Formula	Space group	Method	Remark	Computed band gap [eV]	observed
wurtzite LiCl	-	HSE	-	7.35	LiCl (Fm-3m): band gap = 9.4 eV
LiGdSe₂	R-3m	r²SCAN	-	2.01	-
W4FeNiB4	P4/mnc	r²SCAN	-	0.00	-
PtGeS	Pca2₁	HSE	-	1.38	-
La5CuGe3	P63/mcm	r²SCAN	-	0.00	-
NaYCu₂O₄	Cmmm	HSE	-	2.46	-
Cs2AgYBr6	Fm-3m	HSE	-	4.58	-
NiMn2OsO6	P1	r²SCAN+U	-	0.00	-
Ba₂HoCu₃O₆	P4/mmm	HSE	4f levels left out	2.37	-
Mg₃PN	Pm-3m	HSE	-	2.50	-
Co₃(BO₃)₂	I-43m	r²SCAN+U	-	2.77	-
K₂S₂O₇	Cm	r²SCAN	-	5.91	-
Ba₄Zr₄Te₃Se₉	Pm	HSE	-	0.39	-
ZrN₂	I4/mcm	r²SCAN	-	0.00	-
N₃S₄Br	P2₁/m	r²SCAN+D4	-	1.41	-
CsMn₄SbP₂	P4mm	r²SCAN+rVV10	-	0.00	-